BeCl2 (I41/acd): theory against experiment

Volume. Measurements give 21.09 Å³/atom (diffraction). Calculations give 22.08 Å³/atom with DFT (r2SCAN) and 20.64 Å³/atom with r2SCAN+rVV10.